KCoS2 [R3m] by PET-OMat-S (machine-learned potential) → mean atomic volume 18.7 A^3/atom
K2ZnGeCl6 [R3, rhombohedral] by PBEsol (remark: doubtful: two programs disagree under PBEsol) → mean atomic volume 30.9 A^3/atom
NaCaBi [F-43m, cubic] by MS0 → mean atomic volume 35.4 A^3/atom
V2GeSn [Pmm2, orthorhombic] by PBEsol → mean atomic volume 19.0 A^3/atom
strontium dioxide (SrO2) [C2/c, monoclinic] by SCAN+rVV10 → mean atomic volume 14.8 A^3/atom [expt.: SrO2 (I4/mmm): volume = 13.76 Å³/atom (diffraction)]
Cd3Hg3Se2Te4 [C222, orthorhombic] by PBEsol+D3(BJ) → mean atomic volume 31.6 A^3/atom
Co2IrSi3 [P4/mmm] by r2SCAN → mean atomic volume 11.3 A^3/atom
CsCl-type InLa [Pm-3m] by HISS → mean atomic volume 30.9 A^3/atom
Hf4GaSi [I422, tetragonal] by HSEsol+SOC → mean atomic volume 18.8 A^3/atom
MoMnIrSi [Imm2] by r2SCAN (remark: doubtful) → mean atomic volume 13.4 A^3/atom
HgInAsSe [Cm] by LDA → mean atomic volume 27.5 A^3/atom
RhNiCu [P3m1, trigonal] by HSE06 → mean atomic volume 12.6 A^3/atom